Calculated properties

compound, space group, case, theory, volume [Å³ per atom], experimental value
Pd7Cd, Fm-3m, -, MS-B86bl, 15.2, -
In2AlGaNAs3, Pmm2, -, PET-OMAD-S (machine-learned potential), 21.9, -
HfAg3S4, P-43m, -, PBEsol, 27.0, -
ZnAg2SiS2TeSe, P1, -, MACE-MPA-0 (machine-learned potential), 24.4, -
GaAgY2, Amm2, -, MACE-MPA-0 (machine-learned potential), 24.5, -
W, Ibam, -, HSE06, 16.2, "W (Im-3m): volume = 15.85 Å³/atom (298 K, diffraction)"
AlSc4Mg3, P4/mmm, -, optB86b-vdW, 21.7, -
LuBa2AsO6, Fm-3m, -, AM05, 13.6, -
MgY2O4, Fd-3m, -, MACE-MPA-0 (machine-learned potential), 14.7, -
ZrHfS2Te2, Cm, under biaxial strain of +2% in the (100) plane, r2SCAN+D3(BJ), 27.9, -
Si5C3Ge2, I-4m2, -, HSE06, 13.9, -
Bi3Ga3Cd3SeS2, Cm, -, PET-OMat-S (machine-learned potential), 30.7, -